Benchmark for Cs2SnCl6 (Fm-3m)

Volume
- measured: 30.78 Å³/atom (diffraction)
- measured: 30.97 Å³/atom (diffraction)
- measured: 30.77 Å³/atom (diffraction)
- calculated, MACE-MPA-0+D3(BJ) (machine-learned potential): 31.2 Å³/atom
- calculated, PET-MAD-S 1.6 (machine-learned potential): 31.89 Å³/atom
- calculated, DFT-PBEsol: 31.05 Å³/atom
- calculated, DFT (LDA): 27.64 Å³/atom

Band gap
- measured: 4.39 eV (optical gap, powder, UV-vis absorption edge)
- measured: 3.9 eV (vacancy-ordered double perovskite)
- measured: 4.66 eV (optical gap, diffuse reflectance)
- measured: 4.53 eV (optical gap, powder, diffuse reflectance)
- calculated, DFT-PBE: 2.58 eV
- calculated, AM05: 2.52 eV
- calculated, DFT-PBEsol: 2.26 eV
- calculated, HSE06@PBE: 3.89 eV
- calculated, DFT (r2SCAN): 3.04 eV
- calculated, HSEsol: 3.79 eV
- calculated, rSCAN: 3.04 eV
- calculated, DFT (LDA): 2.32 eV
- calculated, GW (G0W0@PBE): 4.91 eV
- calculated, revPBE: 2.61 eV

Lattice constant a
- measured: 10.37 Å (K2PtCl6 type (J1_1))
- measured: 10.381 Å (cubic)
- calculated, DFT (LDA): 9.984 Å